CdZnSi2Sb4 (I-4); hybrid DFT (HSE06); calculated E_g^dir 0.98 eV; calculated band gap in the presence of spin-orbit coupling 0.79 eV
β-CdP2 (P43212), interstitial C; DFT (r2SCAN); volume change on inserting one C atom 9.6 Å³; change in total cell magnetisation on addition of one carbon atom 0.00 Bohr magnetons
Ag5Ba (P6/mmm); r²SCAN+rVV10; modulus of rigidity (G) 18 GPa; elastic modulus 50 GPa
Bi2O13P4 (C2/c); DFT (r2SCAN); E_f -2.15 eV/atom
Nb5Sb4 (I4/m), (110) surface; DFT (r2SCAN); ΔE_ads of undissociated H2 at the r²SCAN level -0.34 eV
AlFeTm (211) (Amm2); DFT (r2SCAN); E_surf 1.57 J/m²
Ta3WMoAs4 (Cm), (101) surface, slab: large; RPBE; RPBE ΔE_ads(*H) -0.295 eV
Au3Bi4Sm3 (110) (I-43d); r²SCAN+rVV10; E_surf 1.09 J/m²
ordered YBi2Ta0.75Nb0.25O7 (P2/m), pH: 7; a Pourbaix diagram (r²SCAN, with tabulated energies of ions and oxides); ΔG_pbx (pH 7, 1.23 V) 0.07 eV/atom; proportion of atoms other than O and H forming aqueous or gaseous species at 1.23 V and pH 7 19 %; Pilling–Bedworth ratio for the O-containing solids formed at pH 7 and 1.23 V 0.9
zinc chromite (Fd-3m); DFT (r2SCAN); modulus of rigidity (G) 76 GPa; elastic modulus 203 GPa
Al16Ga7In8O48Ru (C2); DFT (r2SCAN); bulk modulus B 121 GPa
La6MoO12 (R-3); DFT (r2SCAN); static dielectric constant for point-charge screening 30.8
BiGa2P (110) (I-42d); r²SCAN+rVV10; ionisation energy 4.76 eV
Ga15ScSe32Te8 (310) (I-4); DFT (r2SCAN) (remark: may be polar); E_surf 0.30 J/m²
Cd24Mg7Te32Zn (100) (Fmm2); DFT (r2SCAN); E_surf 0.29 J/m²
CaNb2O4 (Pbcm); r²SCANh; calculated VBM–CBM gap 2.07 eV